DFT results

orthorhombic Pb2 Si1 (space group Imm2) (+0.75% uniaxial strain parallel to [100]) was studied in LDA, where its average volume per atom equals 32.7 Å³/atom.
scheelite-type HfSiO₄ was studied in PBE0@PBE, where its theoretical bandgap equals 7.61 eV. Experiment gives HfSiO4 (amorphous) a band gap of 6.0 eV.
tetragonal Al1 As2 In2 Sb1 (space group I-4m2) (-3% biaxial strain parallel to (001), zero out-of-plane strain) was studied in PBE, where its ⟨dNN⟩ equals 2.581 Å, its minimum first-shell distance around As equals 2.486 Å and its longest As bond length in the first coordination shell equals 2.635 Å.
Within rev-vdW-DF2, monoclinic Al1 As6 B5 (space group Pm) is found to have an average distance from the As site to its first coordination shell of 2.114 Å.
Sr2CuCrF10 (space group P-1) was studied in PBE+U, where its a equals 5.703 Å, its length of lattice vector b equals 5.802 Å and its c lattice constant equals 8.224 Å.
Within PBE, cubic Fe1 O6 Pb2 Ta1 (space group Fm-3m) (4 GPa) is found to have a net magnetization of 0.49 Bohr magnetons per atom.
tetragonal ordered Hf₀.₅Ti₀.₅O₂ (space group I-4m2) was studied in PBEsol, where its effective mass of electrons equals 0.79 mₑ.
hexagonal-diamond Ge (space group P63/mmc) (-1.5% uniaxial strain along [11-20]) was studied in PET-OMAD-S (machine-learned potential), where its average volume per atom equals 22.6 Å³/atom. Measurements on unstrained Ge (Fd-3m) find a volume of 22.63 Å³/atom (diffraction).
Within AM05, zincblende GaAs (remark: doubtful: the gap is so narrow that the bands may be crossed or inverted) is found to have a theoretical bandgap of 0.14 eV. Experiment gives it a band gap of 1.42 eV (298 K, direct).
Within PBE, Li2TaNbO6 (space group R-3) (+0.75% uniaxial strain along [0001]) is found to have an a of 5.198 Å, a c lattice constant of 13.96 Å, a crystallographic density Dx of 5.853 g cm⁻³, a ⟨dNN⟩ of 1.999 Å, a minimum first-shell distance around Li of 2.009 Å and a longest Li bond length in the first coordination shell of 2.009 Å.
trigonal As1 In6 P5 (space group P3m1) was studied in PBE, where its ΔEf equals -0.22 eV/atom.
Within PBEsol+D3(BJ), tetragonal ordered In₀.₅Al₀.₅N (space group I-42d) (biaxial ε∥ = +2.4%, (001) plane) is found to have a strain-induced change in total energy of 8.054 meV per atom and an average in-plane stress (tensile positive) of 4.247 GPa.
Within PBEsol, In3AlPAs3 (space group P3m1) is found to have an a of 4.186 Å, a c lattice constant of 13.76 Å, a crystallographic density Dx of 4.987 g cm⁻³ and a ⟨dNN⟩ of 2.528 Å.
Within SevenNet-l3i5 (machine-learned potential), HfMo4N5 (space group C2/m) is found to have a B0 of 228 GPa.
trigonal Cd3 Hg1 Se3 Te1 (space group P3m1) was studied in r2SCAN, where its average volume per atom equals 30.6 Å³/atom.
trigonal C6 Hf1 Nb1 Ta4 (space group P3m1) (-1.2% uniaxial strain parallel to [11-20]) was studied in PET-OMat-S (machine-learned potential), where its average volume per atom equals 11.4 Å³/atom.
Within PET-OMAD-S (machine-learned potential), a sheet of GeTe is found to have an average in-plane Young's modulus Y2D of 37.14 N/m.
Within PBE, TaVN2 (space group P-6) (+1.5% uniaxial strain along [1-100]) is found to have an average volume per atom of 10.6 Å³/atom.
Within PBEsol, monoclinic ordered PbS₀.₅Te₀.₅ (space group Pm) is found to have a harmonic mean of the directional hole effective masses of 0.143 mₑ.
Within PBEsol, orthorhombic O6 Pb2 Ti1 Zr1 (space group Amm2) is found to have a crystallographic density Dx of 8.033 g cm⁻³, a ⟨dNN⟩ of 2.034 Å, an a of 4.012 Å, a length of lattice vector b of 7.996 Å, a c lattice constant of 8.372 Å and an average Zr-site bond length (6 nearest neighbors) of 2.090 Å.
orthorhombic F2 Fe1 O3 W1 (space group Cmcm) was studied in PBE+U, where its net magnetization equals 0.00 Bohr magnetons per atom.
Within PBE, hexagonal Al9 Cd1 Mn1 Mo1 (space group P-6m2) is found to have an average volume per atom of 16.6 Å³/atom.
Within r2SCAN, Zr4Al3 (space group P6/mmm) (+1.2% biaxial strain in the (0001) plane) is found to have a D(E) averaged from about 0.2 eV below to about 0.2 eV above EF of 0.437 states/eV per atom, a strain-induced change in total energy of 4.236 meV per atom and an average in-plane stress (tensile positive) of 2.815 GPa.
Ag2NiSn (space group Pm) was studied in SevenNet-0 (machine-learned potential), where its GH equals 10.17 GPa, its Hill-averaged Young's modulus equals 29.23 GPa, its Poisson's ratio (Hill) equals 0.437, its polycrystalline P-wave velocity equals 3.118 km s⁻¹, its polycrystalline transverse sound velocity equals 1.045 km s⁻¹ and its Debye temperature derived from elastic moduli equals 136.3 K.
Within r2SCAN, HfMo2N3 (space group P-6m2) (+2.4% biaxial strain in the (0001) plane, other dimensions held) is found to have a theoretical bandgap of 0.00 eV.
orthorhombic O3 Ru1 Sr1 (space group Cmcm) (5 GPa) was studied in LDA (remark: doubtful: the k-mesh, or the interpolation on it, may be too coarse), where its Fermi-level density of states equals 0.425 states/eV per atom.
Within r2SCAN, MgSc2GeO6 (space group P21/c) (remark: doubtful) is found to have a harmonic mean of the directional hole effective masses of 1.297 mₑ.
Within PBE, monoclinic Nb2 Re1 Ti1 (space group P2/m) (biaxial ε∥ = -2.4%, (001) plane) is found to have a theoretical bandgap of 0.00 eV.
monoclinic As3 La1 O8 (space group Cm) was studied in MACE-MPA-0 (machine-learned potential) (remark: without LO-TO splitting), where its highest-frequency Γ mode without LO–TO splitting equals 803 cm^-1.
orthorhombic Ba1 Ca1 O6 Zr2 (space group Imm2) was studied in r2SCAN+D3(BJ), where its theoretical minimum direct energy gap equals 4.317 eV.
Within PBE, monoclinic Co3 Li1 Na2 O6 (space group C2/m) (biaxial ε∥ = -3%, (001) plane) is found to have a longest O bond length in the first coordination shell of 1.979 Å and a (001) out-of-plane strain of 2.687 %.
tetragonal Al2 Ru1 (space group I4/mmm) (10 GPa) was studied in PET-OMat-S (machine-learned potential), where its average volume per atom equals 13.3 Å³/atom.